{"compound": "SbOBr", "space_group": "#31", "method": "HSE06 hybrid DFT", "theoretical energy band gap [eV]": 2.71}
{"compound": "Tl₂Ag₂SiS₄", "space_group": "#72", "method": "DD-r²SCANH with spin-orbit coupling", "theoretical energy band gap [eV]": 2.47}
{"compound": "ilmenite-type NaBiO₃", "experimental value": "optical gap 2.6 eV (at an unstated temperature)", "method": "G0W0 with spin-orbit coupling", "theoretical energy band gap [eV]": 3.06}
{"compound": "ordered Cd₀.₅Zn₀.₅Se₂C₂N₂", "space_group": "#82", "method": "HSE06 hybrid DFT", "theoretical energy band gap [eV]": 4.19}
{"compound": "La3AgSnS7", "space_group": "P63", "method": "HSE06 hybrid DFT", "theoretical energy band gap [eV]": 2.97}
{"compound": "Er₂AlSi₂", "space_group": "#71", "method": "r2SCAN meta-GGA", "remark": "4f levels left out", "theoretical energy band gap [eV]": 0.00}
{"compound": "LuIn₂F₉", "space_group": "#15", "method": "HSE06 hybrid DFT", "theoretical energy band gap [eV]": 7.37}
{"compound": "TbScNb₂O₈", "space_group": "#5", "method": "DFT (PBEsol)", "remark": "4f levels left out", "theoretical energy band gap [eV]": 3.36}
{"compound": "SrCaO2", "space_group": "R-3m", "method": "HSE06 hybrid DFT", "theoretical energy band gap [eV]": 4.93}
{"compound": "LuCuSeS", "space_group": "#156", "method": "HSE06 hybrid DFT", "theoretical energy band gap [eV]": 2.13}
{"compound": "NHF₆", "space_group": "#121", "method": "HSE06 hybrid DFT", "theoretical energy band gap [eV]": 5.90}
{"compound": "Cu₂PdWSe₄", "space_group": "#111", "method": "HSE06 hybrid DFT", "theoretical energy band gap [eV]": 1.43}
{"compound": "LuMg₂SbO₆", "space_group": "#146", "method": "G0W0 with spin-orbit coupling", "theoretical energy band gap [eV]": 5.98}
{"compound": "AgAuI₂", "space_group": "#5", "method": "DFT-LDA", "theoretical energy band gap [eV]": 1.51}
{"compound": "CsLaGeTe₄", "space_group": "#4", "method": "r²SCAN+rVV10", "theoretical energy band gap [eV]": 0.98}
{"compound": "Tl₂FeBrF₄", "space_group": "#123", "method": "HSE06 hybrid DFT", "theoretical energy band gap [eV]": 2.86}
{"compound": "CaZn(SeCN)4", "space_group": "P1", "method": "HSE06 hybrid DFT", "theoretical energy band gap [eV]": 4.08}
{"compound": "Zr₆RuPbSe", "space_group": "#174", "method": "DFT (PBEsol)", "theoretical energy band gap [eV]": 0.00}
{"compound": "RbBe₂(BO₃)F₂", "space_group": "#155", "experimental value": "optical gap 8.18 eV (UV absorption edge)", "method": "HSE06 hybrid DFT", "theoretical energy band gap [eV]": 7.94}
{"compound": "Cs₂AuH", "space_group": "#123", "method": "HSE06 hybrid DFT", "theoretical energy band gap [eV]": 1.71}
{"compound": "SbAsI3Br3", "space_group": "R3", "method": "HSE06 hybrid DFT", "theoretical energy band gap [eV]": 2.98}
{"compound": "Li₂B₄O₇", "space_group": "#110", "experimental value": "optical gap 7.3 eV (absorption edge)", "method": "HSE06 hybrid DFT", "theoretical energy band gap [eV]": 8.03}
{"compound": "KBa₂SnS₄Cl", "space_group": "#140", "experimental value": "KBa2SnS4Cl (phase not stated): band gap 2.3 eV", "method": "HSE06 hybrid DFT", "theoretical energy band gap [eV]": 3.48}
{"compound": "KPbF₃", "space_group": "#161", "method": "G0W0 with spin-orbit coupling", "theoretical energy band gap [eV]": 6.68}
{"compound": "BaCu₂S₂", "space_group": "#62", "experimental value": "band gap 2.3 eV (α)", "method": "HSE06 hybrid DFT", "theoretical energy band gap [eV]": 2.07}
{"compound": "Cu₂GaBSe₄", "space_group": "#82", "method": "HSE06 hybrid DFT", "theoretical energy band gap [eV]": 2.11}
{"compound": "NaAuTe", "space_group": "#62", "system": "start: r²SCAN", "method": "GW (G0W0@r²SCAN)", "theoretical energy band gap [eV]": 2.44}
{"compound": "ordered In₀.₅Ga₀.₅I", "space_group": "#38", "method": "evGW0", "theoretical energy band gap [eV]": 2.14}
{"compound": "α-quartz GeO2", "space_group": "P3121", "experimental value": "band gap 6.6 eV (hexagonal, quartz type)", "method": "DD-r²SCANH with spin-orbit coupling", "theoretical energy band gap [eV]": 7.50}
{"compound": "CoAlV₂O₈", "space_group": "#8", "method": "HSE06 hybrid DFT", "theoretical energy band gap [eV]": 3.40}
{"compound": "GeSF₂", "space_group": "#36", "method": "r²SCAN+D4", "theoretical energy band gap [eV]": 3.90}
{"compound": "HgBr₂", "space_group": "#137", "experimental value": "HgBr2 (Cmc21): band gap 3.3 eV", "method": "HSE06+D3", "theoretical energy band gap [eV]": 2.43}